First-principles data

1. ilmenite-type CoTiO3: PBE+D3 (remark: D3 may have made this false) spin magnetic moment of Co 2.41 μB [experimental value: ordered moment 3.08 μB (ilmenite, for Co, 1.5 K, neutron powder diffraction)]
2. Fe2(SeO3)3 (P6_3/m, #176): PBE+U E_f -1.30 eV atom⁻¹ [experimental value: Fe2(SeO3)3 (phase not stated): formation enthalpy -1706.2 kJ/mol (298 K)]
3. ReSi (P213): vdW-DF-cx cell volume per atom 13.6 Å^3/atom [experimental value: volume 13.61 Å³/atom (diffraction)]
4. NiO (Fm-3m): r2SCAN+D4 (remark: without LO-TO splitting) highest-frequency Γ mode without LO–TO splitting 390 1/cm [experimental value: highest zone-centre phonon 399 cm⁻¹ (at room temperature, by infrared reflectivity, on a single crystal)]
5. Pd2ZrSn (Fm-3m, #225): HSE06 cell volume per atom 17.8 Å^3/atom
6. trigonal SrGe2: B3LYP cell volume per atom 26.6 Å^3/atom [experimental value: volume 25.11 Å³/atom (diffraction)]
7. δ′-LiAl3: BLYP cell volume per atom 17.0 Å^3/atom
8. α-BeSO4: PBEsol E_f -1.92 eV atom⁻¹ [experimental value: formation enthalpy -288.05 kcal/mol (α, 298 K)]
9. zircon (ZrSiO4), on the r2SCAN structure: r2SCAN with independent particles and HSE06's gap, at long wavelengths optical index n 1.89, birefringence 0.0576 [experimental value: refractive index 1.92 (zircon, at 589 nm, 293 K), size of the birefringence 0.059 (zircon, at 589 nm)]
10. Mg3Sb2 (P-3m1): PBE+D3 cell volume per atom 25.3 Å^3/atom [experimental value: volume 26.18 Å³/atom (diffraction)]
11. 2H-SnS2: PBEsol, harmonic, on the crystal relaxed again in that (remark: without LO-TO splitting) highest-frequency Γ mode without LO–TO splitting 339 1/cm [experimental value: highest zone-centre phonon 339 cm⁻¹ (single crystal, room-temperature far-infrared reflectivity)]
12. rock salt SmS, 4f electrons in the valence: BLYP E_f -2.24 eV atom⁻¹ [experimental value: formation enthalpy -431 kJ/mol (cubic, 298 K)]
13. Al (Fm-3m, #225): r2SCAN0 unit-cell edge length a 3.984 Å [experimental value: a = 4.05 Å (fcc)]
14. Pb2O3 (P2_1/c, #14): RPBE unit-cell edge length a 7.802 Å, unit cell dimension b 5.830 Å, unit-cell edge length c 8.123 Å, β angle 112.32 °
15. calomel (HgCl): PET-OMATPES (a learned potential that was trained on r2SCAN), at its own relaxed structure and not DFT's cell volume per atom 28.3 Å^3/atom [experimental value: volume 27.35 Å³/atom (diffraction)]
16. La2Ti2O7 (P21), on the r2SCAN structure: r2SCAN with independent particles and HSE06's gap, where absorption reaches 1 per μm calculated Eg,opt 4.58 eV [experimental value: band gap 3.8 eV (monoclinic perovskite)]